Task: estimate the DFT (PBEsol) result for tetragonal Pb₃STe₂ in I4/mmm, no. 139.
Answer: lattice constant a 4.452 Å, lattice constant c 18.75 Å, density 8.121 g/cm³ and mean distance to the nearest neighbour 3.036 Å

Q: What does rSCAN give for a two-dimensional structure of yttrium monochloride (ε_biax = -1.2% in plane)?
A: The density of states within about 0.2 eV of the Fermi level is 1.688 states/eV per atom, the energy relative to the unstrained cell is 2.165 meV/atom and the mean in-plane stress, positive in tension is -0.877 N/m.

Q: What does HSE06@PBE give for tetragonal ordered Hf₀.₅Zr₀.₅O₂ in P4̄m2, no. 115 (ε_biax = +1.2% in the (001) plane)?
A: The theoretical band gap is 6.1 eV.

Task: estimate the DFT (PBE) result for orthorhombic TiMo₂ in Fmmm, no. 69 (+2% [010] uniaxial strain).
Answer: theoretical band gap 0.0 eV

Q: What does vdW-DF-C09 give for tetragonal Ba₂RuPbO₆ in P4/mmm, no. 123?
A: The volume is 15 Å³/atom.

Q: What does HSE06@PBE give for a two-dimensional structure of GeBi₂Te₄ (ε_biax = +1.6% in plane) (remark: doubtful)?
A: The electron affinity is 4.9 eV.

Q: What does DFT (LDA) give for rhombohedral Ti₃Nb₂N₅ in R3̄m, no. 166 ([112̄0], [0001] shear strain component = +2.4%)?
A: The mean distance to the nearest neighbour is 2.087 Å, the shortest distance from Nb to its first shell of neighbours is 2.155 Å and the longest distance from Nb to its first shell of neighbours is 2.198 Å.

Q: What does DFT (PBE) give for a two-dimensional structure of TiSeTe (remark: doubtful)?
A: The electron affinity is 5.1 eV.

Task: estimate the DFT (PBE) result for Sc6Lu2CN in Fm-3m.
Answer: density 5.315 g/cm³, mean distance to the nearest neighbour 2.501 Å, lattice constant a 9.310 Å and mean distance from the Lu site to its 12 nearest neighbours 3.292 Å

Task: estimate the DFT (PBE) result for monoclinic ZrTi₃Si₃Ge in Pm, no. 6 (ε_biax = -1.6% in the (001) plane).
Answer: density of states within about 0.2 eV of the Fermi level 0.315 states/eV per atom, energy relative to the unstrained cell 6.675 meV/atom and mean in-plane stress, positive in tension -4.189 GPa

Q: What does HSE06@PBE give for alpha-silicon nitride in P31c, no. 159 (ε_biax = -1% in the (0001) plane)?
A: The theoretical smallest direct gap is 6.358 eV.
As measured, unstrained Si3N4 (P31c) has an optical gap of 5.6 eV (powder, diffuse reflectance edge).

Q: What does PET-MAD-S 1.6 (machine-learned potential) give for trigonal InAl₂P₂Sb in P3m1, no. 156?
A: The elastic constant C44 is 24.51 GPa, the Poisson's ratio (Hill average) is 0.295, the Vickers hardness (empirical estimate) is 4.559 GPa, the longitudinal speed of sound in a polycrystal is 5.160 km/s, the transverse speed of sound in a polycrystal is 2.782 km/s and the elastic Debye temperature is 316.2 K.

Q: What does WC give for Na4CaCS in P-6m2 (+1.5% shear strain between [11-20] and [0001]) (remark: doubtful)?
A: The density of states within about 0.2 eV of the Fermi level is 0.124 states/eV per atom.

Task: estimate the DFT (PBEsol) result for hexagonal ordered Mg₀.₂Zn₀.₈O in P6₃mc, no. 186.
Answer: volume 12 Å³/atom

Task: estimate the rigid-ion Morse (force field) result for tetragonal Sr₃ZrTi₂O₉ in P4/mmm, no. 123.
Answer: volume 13 Å³/atom

Q: What does MACE-MPA-0+D3(BJ) (machine-learned potential) give for monoclinic ordered WS₀.₂₅Se₁.₇₅ in Pm, no. 6 ([010], [001] shear strain component = +2.4%)?
A: The energy relative to the unstrained cell is 0.672 meV/atom and the shear stress is 0.426 GPa.

Q: What does DFT (PBEsol) give for δ2-molybdenum mononitride (ε_biax = -0.5% in the (0001) plane)?
A: The lattice constant a is 2.819 Å, the lattice constant c is 5.658 Å, the density is 9.382 g/cm³, the mean distance to the nearest neighbour is 2.156 Å, the shortest distance from Mo to its first shell of neighbours is 2.156 Å and the longest distance from Mo to its first shell of neighbours is 2.156 Å.
In the lab, unstrained MoN (hexagonal) shows a density of 9.2 g/cm³ (298 K).

Task: estimate the DFT (PBEsol) result for trigonal CaCd₂P₂ in P3̄m1, no. 164 (-1.6% [112̄0] uniaxial strain) (remark: doubtful).
Answer: static dielectric constant 22

Task: estimate the WC result for orthorhombic In₃GaSbAs₃ in Pmm2, no. 25 (ε_biax = +2% in the (001) plane).
Answer: theoretical band gap 0.0 eV

Task: estimate the DFT (LDA) result for orthorhombic CuInPI in I2₁2₁2₁, no. 24 (ε_biax = -1.5% in the (100) plane).
Answer: volume 26 Å³/atom

Q: What does DFT (PBE) give for OsTe2 in Pa-3 (remark: doubtful: it includes the strain energy of another functional's geometry)?
A: The formation energy is -0.1 eV/atom.

Task: estimate the DFT (r2SCAN) result for Ruddlesden–Popper Sr₃Ti₂O₇ (ε_biax = +2% in the (001) plane).
Answer: mean electron effective mass 0.68 m_e

Task: estimate the DFT (PBE) result for tetragonal silver indium molybdate in I4̄, no. 82 (at 15 GPa).
Answer: theoretical band gap 0.7 eV
In the lab, AgInMo2O8 (phase not stated) shows an optical gap of 2.25 eV (powder, nanostructure, hydrothermal nanosheets, UV-vis diffuse reflectance).

Q: What does rev-vdW-DF2 give for hexagonal WNbS₄ in P6̄m2, no. 187 (lattice fixed to that of WReS₄)?
A: The theoretical band gap is 0.0 eV.